DFT-r2SCAN run on Re4Fe2CoNi3 [P4mm] finished: magnetic moment per atom = 0.69 μB per atom
DFT-PBEsol run on CoPd4Ni8 [C2/m] finished: D(E) averaged from about 0.4 eV below to about 0.4 eV above EF = 1.423 states/eV per atom, near-EF spin polarization = -63.61 %, maximum spin magnetic moment on a single atom = 1.864 μB
GW (G0W0 from r2SCAN) run on C17H10FN3O2 [P-1], at 4.5 GPa finished: calculated energy gap = 3.72 eV
PET-OMat-S (machine-learned potential) run on Ni5Ag4 [I4/mmm] finished: cell volume per atom = 13.8 A^3/atom
PET-MAD-S 1.6 (machine-learned potential) run on Ge4SSe2Te [P4mm] finished: cell volume per atom = 23.5 A^3/atom
vdW-DF run on kesterite-type Cu2ZnGeTe4, +1.5% uniaxial strain along [001], other dimensions held finished: calculated energy gap = 0.00 eV
DFT-HSE06 run on zinc-blende gallium nitride [F-43m], -1.6% uniaxial strain along [110] finished: calculated energy gap = 3.04 eV [expt.: unstrained GaN (zincblende, F-43m): band gap = 3.3 eV (direct)]
MACE-MPA-0+D3(BJ) (machine-learned potential) run on Cs3AuGe4 [Pmmn], +1.2% biaxial strain in the (001) plane finished: elastic strain energy = 1.205 meV per atom, average in-plane stress (σxx + σyy)/2 (tensile > 0) = 0.434 GPa
DFT-HSE06 run on Hf2MnCo3 [R-3m], -1% biaxial strain in the (0001) plane finished: calculated energy gap = 0.00 eV
DFT-r2SCAN run on InAlPAs [P3m1], +3% uniaxial strain along [1-100] finished: harmonic mean of the directional hole effective masses = 0.229 m0, elastic strain energy = 6.782 meV per atom, uniaxial stress σ (positive in tension) = 3.014 GPa
DFT-r2SCAN run on ZrTaV4 [Cm] finished: D(E) averaged from about 0.4 eV below to about 0.4 eV above EF = 1.501 states/eV per atom
PET-OMAD-S (machine-learned potential) run on Si5CSn4 [R3m] finished: polycrystalline shear modulus in the Voigt-Reuss-Hill approximation = 34.25 GPa, VRH Young's modulus = 88.39 GPa, single-crystal elastic constant C11 = 118.4 GPa, single-crystal elastic constant C12 = 43.96 GPa, single-crystal elastic constant C13 = 41.86 GPa, single-crystal elastic constant C33 = 141.5 GPa
GAM run on MgLa2ZrO6 [R-3], +0.5% biaxial strain in the (0001) plane finished: harmonic mean of the directional hole effective masses = 1.207 m0, elastic strain energy = 0.356 meV per atom, average in-plane stress (σxx + σyy)/2 (tensile > 0) = 1.543 GPa
DFT-r2SCAN run on NaLiPb2Cl6 [R3], on the lattice of NaLiSn2Cl6 finished: bulk elastic modulus = 18 GPa
AM05 run on orthorhombic potassium niobate, at 10 GPa finished: cell volume per atom = 12.1 A^3/atom [expt.: KNbO3 (Amm2) at ambient pressure: volume = 12.94 Å³/atom (diffraction)]
DFT-PBEsol run on ZnMnO3 [Cmcm] finished: wavenumber of the lowest-lying optical phonon at the Brillouin zone centre (negative if imaginary) = -74.22 cm-1
DFT-PBEsol run on Cs2PtF5 [P4/mmm], on the lattice of Fr2PtF5 finished: index of refraction n for 193 nm light = 2.503, extinction coefficient κ (λ = 193 nm) = 0.437
DFT-r2SCAN run on Ti4Co2AuIn4 [P2/m] finished: cell volume per atom = 17.5 A^3/atom
DFT-r2SCAN run on SbNO2F6 [Cmmm] (remark: doubtful: it includes the strain energy of another functional's geometry) finished: formation enthalpy = -1.76 eV/atom
DFT-PBEsol run on C8H18N2Se4 [C2/m] (remark: doubtful: it includes the strain energy of another functional's geometry) finished: formation enthalpy = -0.09 eV/atom
DFT-r2SCAN run on CdSr2O3 [C2/c] finished: electron band mass = 0.32 m0
rigid-ion Morse (force field) run on Sn3GeO8 [Pmmm], -1% biaxial strain in the (010) plane finished: cell volume per atom = 11.2 A^3/atom
PET-OMat-S+D3(BJ) (machine-learned potential) run on Ca2CdPSb [Cmc2_1], +0.5% uniaxial strain along [100] finished: elastic strain energy = 0.159 meV per atom, uniaxial stress σ (positive in tension) = 0.394 GPa
DFT-r2SCAN run on In4NAs3 [P3m1], on the lattice of In4NP3 finished: nearest-neighbor distance averaged over all atoms = 2.404 angstrom, average As-site bond length (4 nearest neighbors) = 2.531 angstrom